Calculated properties

Crystal & Space group & Case & Theory & Remark & Result & experiment \\
\hline
TiSi$_{2}$O$_{6}$ & #21 & under biaxial strain of +1.5% in the (001) plane, other dimensions fixed & DFT-PBEsol & - & frequency of the lowest Γ-point optical mode (negative values denote imaginary frequencies) 61.49 1/cm; mean clamped-ion dielectric constant 2.769; polarization-averaged long-wavelength refractive index 1.664 & - \\
MnFe$_{2}$Co & #44 & - & DFT-PBE & - & N(E) within ~0.2 eV of E$_{F}$ 0.984 states/eV per atom; average band velocity magnitude at E$_{F}$ 2.634 10⁵ m/s; spin polarization ratio near the Fermi energy 32.22 %; maximum atom-resolved spin moment 2.378 μB & - \\
ordered Si$_{0.5}$Sn$_{0.5}$ & #225 & - & DFT (LDA) & doubtful: it includes the strain energy of another functional's geometry & energy difference ΔE with respect to the R-3m phase 56.19 meV/atom & - \\
orthorhombic Ca2Si & Pnma & +5.4% shear strain between [100] and [010] & PET-OMAD-S (machine-learned potential) & - & strain energy E$_{s}$ 8.465 meV/atom; τ 1.899 GPa & - \\
AgReO$_{4}$ & #88 & - & PBEsol+U & - & electron effective mass m* 0.96 mₑ & - \\
Na$_{4}$BaS$_{2}$Cl$_{2}$ & #123 & - & DFT-PBEsol & - & density 2.276 g/cm^3; mean nearest-neighbor separation 2.773 Å; length of lattice vector a 4.826 Å; c 11.41 Å; average distance from the Cl site to its first coordination shell 3.129 Å & - \\
β-Ti & - & - & DFT-PBEsol & - & N(E) within ~0.2 eV of E$_{F}$ 2.144 states/eV per atom; average band velocity magnitude at E$_{F}$ 3.125 10⁵ m/s; structural energy difference ΔE relative to the hcp phase 104.2 meV/atom & - \\
ordered CdSe$_{0.5}$Te$_{0.5}$ & #166 & - & DFT-PBE & - & density 6.824 g/cm^3; mean nearest-neighbor separation 2.938 Å; length of lattice vector a 4.177 Å; c 20.84 Å; average distance from the Cd site to its 6 nearest neighbors 2.974 Å & - \\
CsGeBrI2 & P4/mmm & on the lattice of CsGeClI2 & PET-MAD-S 1.6 (machine-learned potential) & - & isotropic shear modulus μ (Hill approximation) 13.71 GPa; VRH Young's modulus 34.91 GPa; C$_{11}$ 47.64 GPa; C$_{12}$ 6.33 GPa; C$_{13}$ 13.74 GPa; C$_{33}$ 76.29 GPa & - \\
PbSi4C5 & I-4 & - & PET-OMat-S (machine-learned potential) & - & K$_{0}$ 179 GPa & - \\
alpha-CsPbI$_{3}$ & #221 & under 4 GPa & r²SCAN+rVV10 & - & atomic volume 42.8 Å^3/atom & CsPbI3 (Pnma) at ambient pressure: volume 44.39 Å³/atom (293 K, diffraction) \\
C & Fmmm & - & optB88-vdW & - & atomic volume 8.8 Å^3/atom & volume 8.74 Å³/atom (diffraction) \\
SbGaSe2Te & C2/m & - & r²SCAN+D3(BJ) & - & computed energy gap 0.00 eV & - \\
ordered MgSe$_{0.8}$Te$_{0.2}$ & #119 & - & PET-OMat-S (machine-learned potential) & - & K$_{0}$ 42 GPa & - \\
ordered In$_{0.25}$Al$_{0.75}$N & #187 & - & DFT-PBE & - & atomic volume 11.6 Å^3/atom & - \\
LiBiO$_{3}$ & #167 & - & DFT-PBE & - & heat of formation -1.19 eV per atom & - \\